MACE-MPA-0 (machine-learned potential) predicts that orthorhombic AlCoTa (space group #65) (external pressure of 3 GPa) (remark: doubtful: it relaxed to a cell whose proportions differ from the given one's by over 8%) has a volume of 14 Å³ per atom.

GFN1-xTB (tight binding) gives RuO2 (space group P42/mnm) (at 9 GPa) (remark: without LO-TO splitting) a highest zone-center phonon frequency of 594 cm⁻¹. As measured, RuO2 (rutile, P42/mnm) at ambient pressure has a highest zone-centre phonon of 716 cm⁻¹ (single crystal, B2g, highest of Raman-active modes only, Raman scattering).

MACE-MPA-0 (machine-learned potential) gives trigonal Hg4S2SeTe (space group #156) a lowest optical phonon at the zone centre (negative if imaginary) of 18.33 cm⁻¹.

PBE predicts that tetragonal C2CrNb (space group #123) has a formation energy of -0.2 eV per atom.

rev-vdW-DF2 predicts that tetragonal AlBiO3 (space group #99) has a volume of 12 Å³ per atom.

PET-MAD-S 1.6+D3(BJ) (machine-learned potential) predicts that orthorhombic HgGa2S4 (mercury thiogallate) (space group #40) has a formation energy of -0.7 eV per atom.

r2SCAN predicts that CdIn2Te4 (space group P1) has a density of 5.569 g/cm³, a mean distance to the nearest neighbour of 2.802 Å, a lattice constant a of 7.766 Å, a lattice constant b of 7.769 Å and a lattice constant c of 8.947 Å. In experiments on CdIn2Te4 (defect chalcopyrite, I-4), the density is 5.9 g/cm³.

PBEsol gives orthorhombic AlAs4Sb3 (space group #25) a formation energy of 0.0 eV per atom.

PBE gives Ga2CS (space group P3m1) a hole mass (harmonic mean over directions) of 0.298 m_e.

r2SCAN+rVV10 predicts that monoclinic In2S3 (indium sulfide) (space group #9) has a hole mass (harmonic mean over directions) of 0.668 m_e.

PBEsol predicts that tetragonal cesium superoxide (under biaxial strain of +2% in the (001) plane, other dimensions fixed) has a lowest optical phonon at the zone centre (negative if imaginary) of 108.6 cm⁻¹.

vdW-DF-C09 predicts that monoclinic Pt4S3Se3Te2 (space group #6) (ε_[100] = +3%, uniaxial) has a volume of 21 Å³ per atom.

PBEsol gives monoclinic PdPtTe4 (space group #10) (under biaxial strain of -1% in the (001) plane) a density of states within about 0.2 eV of the Fermi level of 0.451 states/eV per atom, an energy relative to the unstrained cell of 1.729 meV/atom and a mean in-plane stress, positive in tension of -1.148 GPa.

PET-MAD-S 1.6 (machine-learned potential) gives rhombohedral GaN4Sc2Y (space group #160) a formation energy of -1.6 eV per atom.

PBE predicts that orthorhombic Al2B3N4P (space group #44) has a lattice constant a of 2.908 Å, a lattice constant b of 2.915 Å, a lattice constant c of 21.00 Å, a density of 3.235 g/cm³ and a mean distance to the nearest neighbour of 1.760 Å.

PBEsol predicts that monoclinic Al4As5Ga4P3 (space group #6) (ε_[010] = -0.8%, uniaxial) has a calculated smallest direct gap of 1.021 eV.

LDA (VWN) predicts that hexagonal AgZn3 (space group #187) (remark: doubtful) has a density of states within about 0.2 eV of the Fermi level of 0.209 states/eV per atom and a mean Fermi velocity of 12.34 10⁵ m/s.

PBEsol gives orthorhombic HfNb2O8Ti (space group #35) (under biaxial strain of +3% in the (010) plane) (remark: doubtful) a spin polarisation near the Fermi level of 57.44 %.

HSE06 gives rhombohedral AuO3Y (space group #155) (constrained to the YInO3 lattice) a calculated band gap of 0.0 eV.

PBE0@PBE predicts that 3R-molybdenum disulfide (under biaxial strain of +1.5% in the (0001) plane, other dimensions fixed) has a calculated band gap of 1.8 eV.

PBE0@PBE predicts that InGaS2 (space group P-6m2) (+4.5% biaxial strain in the (0001) plane, other dimensions held) has a calculated smallest direct gap of 1.766 eV.

PBEsol gives InGaAl2N4 (space group P-42m) (+2.25% shear strain between [110] and [001]) a lowest optical phonon at the zone centre (negative if imaginary) of 152.7 cm⁻¹, a mean electronic relative permittivity of 5.725 and a long-wavelength refractive index (mean over directions) of 2.393.

PBEsol predicts that Mo (space group Im-3m) has an elastic constant C44 of 105.9 GPa, a Poisson's ratio (Hill average) of 0.306, a longitudinal speed of sound in a polycrystal of 6.562 km/s, a transverse speed of sound in a polycrystal of 3.468 km/s and an elastic Debye temperature of 464.3 K. In the lab, it shows a C44 of 108.9 GPa (bcc, single crystal, listed beside 0 K calculations), a Poisson's ratio of 0.3, a longitudinal speed of sound of 6.552 km/s (cubic, 0 K), a transverse speed of sound of 3510 m/s and a Debye temperature of 380 K (bcc, mean value).

MACE-MPA-0 (machine-learned potential) predicts that cubic NSn (space group #225) has a volume of 15 Å³ per atom.

HSE06@PBE gives Li2NbAsO6 (space group R3) (+1.5% uniaxial strain along [0001]) a calculated band gap of 4.8 eV.

optB88-vdW gives monoclinic PtSe4Ta (space group #15) (ε_[010] = +0.75%, uniaxial) a density of states within about 0.4 eV of the Fermi level of 0.501 states/eV per atom.

LDA gives PbTiO4 (space group Cmmm) a lattice constant a of 6.739 Å, a lattice constant b of 6.762 Å, a lattice constant c of 3.130 Å, a density of 7.428 g/cm³, a mean distance to the nearest neighbour of 1.980 Å and a shortest distance from Ti to its first shell of neighbours of 1.934 Å.

r2SCAN gives CsCl-type AgLi a formation energy of -0.2 eV per atom.

MACE-MPA-0+D3(BJ) (machine-learned potential) predicts that monoclinic NbO8TaY2 (space group #3) (external pressure of 4 GPa) has a volume of 12 Å³ per atom.

HSE06 gives rhombohedral CdCl2 (cadmium chloride) (space group #166) (under biaxial strain of -1.5% in the (0001) plane) a calculated band gap of 4.7 eV. When unstrained CdCl2 (R-3m) is measured, the band gap is 6.4 eV (single crystal, near-normal-incidence reflectance).

PET-MAD-S 1.6+D3(BJ) (machine-learned potential) predicts that orthorhombic B5GaN4P2 (space group #38) (external pressure of 4.5 GPa) has a volume of 11 Å³ per atom.

PBEsol+D3(BJ) gives rhombohedral ZnSnAs2 (zinc tin arsenide) (space group #160) a volume of 24 Å³ per atom. As measured, ZnSnAs2 (I-42d) has a volume of 25.04 Å³/atom (diffraction).